orthorhombic NaNO2 (Imm2, orthorhombic)
functional: optB86b-vdW
heat of formation: -1.00 eV per atom
experimental value: formation enthalpy = -358.7 kJ/mol (298.15 K, evaluated value quoted from National Bureau of Standards Technical Note 270)

orthorhombic Ba2BiInSe5 (Cmc2_1, orthorhombic)
functional: rev-vdW-DF2
calculated Eg^dir: 1.10 eV

PtTe (R-3m)
functional: r2SCAN+D4
vL: 2.97 km/s
shear wave velocity: 1.55 km/s
Debye characteristic temperature: 176 K

orthorhombic Cs2ZnGe3Te8 (P2_12_12_1, orthorhombic)
functional: r2SCAN+D4
unit-cell parameter a: 8.221 Å
b-axis length: 13.465 Å
lattice parameter c: 18.974 Å
experimental value: a = 8.134, b = 13.114, c = 18.826 Å (293 K, diffraction, on the paper's own axes)

monoclinic K3YF6 (P2_1/c, monoclinic)
functional: r2SCAN+D3
maximum Gamma-point phonon wavenumber with the LO-TO correction: 475 cm⁻¹

BaZnP2O7 (P-1)
functional: HSEsol
static relative permittivity: 8.7

monoclinic CePO4
functional: PBE0
unit-cell parameter a: 6.464 Å
b-axis length: 7.049 Å
lattice parameter c: 8.202 Å
lattice parameter β: 125.94 deg
experimental value: b = 7.025 Å (powder X-ray diffraction, on the paper's own axes)

cubic CaTiO3 (Pm-3m)
functional: HSE06+D3
unit-cell parameter a: 3.811 Å
experimental value: a = 3.81 Å (E2_1 (perovskite type))

spinel MnFe2O4 (Fd-3m)
functional: PBEsol, at 300 K with vibrations, on the crystal relaxed again in that
volume: 10.3 Å³ per atom
experimental value: volume = 10.96 Å³/atom (diffraction)

AlN
functional: HSE
C33: 380 GPa
C44: 123 GPa
C66: 133 GPa
experimental value: C33 = 384.3 GPa (wurtzite), C44 = 118 GPa (hexagonal, single crystal, 298 K), C66 = 131 GPa (single crystal, ultrasonic pulse-echo)

WCl6 (R-3)
functional: vdW-DF3-opt2
heat of formation: -1.07 eV per atom
experimental value: formation enthalpy = -602.5 kJ/mol (298 K)

orthorhombic CeRhAs (Pnma, orthorhombic)
functional: optB88-vdW
volume: 20.3 Å³ per atom
experimental value: volume = 19.92 Å³/atom (diffraction)

monoclinic Ag7PbP3S12 (P2_1/c, monoclinic)
functional: MS2
volume: 21.5 Å³ per atom
experimental value: volume = 21.37 Å³/atom (293 K, diffraction)

tetragonal TmAu2 (I4/mmm, tetragonal)
functional: rev-vdW-DF2
volume: 20.0 Å³ per atom
experimental value: volume = 19.69 Å³/atom (diffraction)

orthorhombic BaCoF4 (Cmc2_1, orthorhombic)
functional: r2SCANh
volume: 14.8 Å³ per atom
experimental value: volume = 15.02 Å³/atom (diffraction)

orthorhombic CsSc(SeO3)2 (Pnma, orthorhombic)
functional: LDA
volume: 16.1 Å³ per atom
experimental value: volume = 17.12 Å³/atom (298 K, diffraction)

cubic BaSnO3 (Pm-3m, cubic)
functional: vdW-DF3-opt2
polycrystalline shear modulus G: 96.3 GPa
isotropic Young's modulus: 237 GPa
aggregate Poisson's ratio: 0.230
C11: 276 GPa
C12: 81.4 GPa
C13: 81.4 GPa
experimental value: shear modulus = 99.9 GPa (cubic, ceramic), Young's modulus = 244 GPa (ceramic, 298 K, 95% dense), Poisson's ratio = 0.221 (polycrystal, 95% dense, ultrasonic pulse-echo)

Y3Fe5O12 garnet
functional: GGA-PBEsol
ion-clamped dielectric constant: 10.9
experimental value: electronic permittivity = 4.84 (garnet)

cubic RhAs3 (Im-3, cubic)
functional: r2SCAN+rVV10
heat of formation: -0.50 eV per atom

orthorhombic Al2W3O12 (Pbcn, orthorhombic)
functional: revTPSS
polycrystalline shear modulus G: 40.9 GPa
isotropic Young's modulus: 98.9 GPa
aggregate Poisson's ratio: 0.210
C11: 89.0 GPa
C12: 19.3 GPa
C13: 18.2 GPa

rock-salt CaTe (Fm-3m, cubic), geometry: r2SCAN-rVV10
functional: DD-r2SCANH with spin-orbit coupling
calculated E_gap: 2.49 eV
experimental value: optical gap = 4.1 eV

orthorhombic CoP (Pnma, orthorhombic)
functional: PBE+U
Co spin moment: 0.36 μ_B

monoclinic Na2ZnGe2S6 (Cc, monoclinic), r2SCAN-optimized structure
functional: G₀W₀@r2SCAN, plus r2SCAN's shift by spin-orbit coupling
calculated Eg^dir: 4.18 eV
experimental value: band gap = 3.25 eV

orthorhombic LiEuPSe4 (Ama2, orthorhombic)
functional: r2SCANh
unit-cell parameter a: 9.823 Å
b-axis length: 9.939 Å
lattice parameter c: 7.507 Å
experimental value: a = 10.559, b = 10.415, c = 6.492 Å (crystal structure refinement, on the paper's own axes)